DFT results

With PBEsol+DMFT, we obtain for Ca2CrSbO6 (space group C2/m, No. 12) a largest paramagnetic-state d-shell local moment at long times of 2.927 Bohr magnetons and a largest instantaneous d-shell magnetic moment of 3.064 Bohr magnetons. Calculations on LaMn2 (space group Fd-3m, No. 227) (on the lattice of LaAl2) with DFT (PBEsol) yield an electronic density of states near the Fermi level (within about 0.2 eV) of 1.640 states/eV per atom, a spin polarization near E_F of -77.76 %, a Hill-averaged shear modulus G_H of 11.97 GPa, a Young's modulus (Voigt–Reuss–Hill average) of 31.32 GPa, an elastic constant C11 of 42.62 GPa and an elastic constant C12 of 19.69 GPa. Calculations on ZnNiPd6 (space group P4/mmm) with r2SCAN meta-GGA yield a volume per atom of 14 A^3/atom. Calculations on Ga3AlAs3Sb (space group R3m, No. 160) with DFT-LDA (remark: doubtful: it includes the strain energy of another functional's geometry) yield an E_form of -0.3 eV atom⁻¹. With r2SCAN meta-GGA, we obtain for V5Ge (space group Cmmm, No. 65) a longest V bond length in the first coordination shell of 3.146 Å. With DFT (PBEsol), we obtain for copper aluminate spinel (at 3 GPa) a volume per atom of 9 A^3/atom. In experiments on CuAl2O4 (Fd-3m) at ambient pressure, the volume is 9.40 Å³/atom (diffraction). With rSCAN, we obtain for ordered ZnSe0.2Te0.8 (space group I-4, No. 82) a volume per atom of 27 A^3/atom. With r²SCAN+rVV10, we obtain for SnPb7Se4Te4 (space group Pm) (-0.8% biaxial strain in the (010) plane) a longest Sn bond length in the first coordination shell of 3.246 Å and an out-of-plane strain normal to (010) of 0.545 %. Calculations on rutile niobium dioxide (space group P42/mnm, No. 136) with r2SCAN meta-GGA yield an electronic density of states near the Fermi level (within about 0.2 eV) of 0.455 states/eV per atom. Calculations on tungstic oxide (space group P-421m, No. 113) (+1.5% shear strain between [110] and [001]) with r2SCAN meta-GGA (remark: doubtful) yield a m_h* (harmonic average over directions) of 1.656 m_0. Calculations on W4NbMo5 (space group P4/mmm, No. 123) with HSE06 hybrid DFT (remark: doubtful: it includes the strain energy of another functional's geometry) yield an E_form of -0.1 eV atom⁻¹. With optB88-vdW, we obtain for Hf3Rh2PtAl3 (space group P-62m) an electronic density of states near the Fermi level (within about 0.2 eV) of 0.477 states/eV per atom.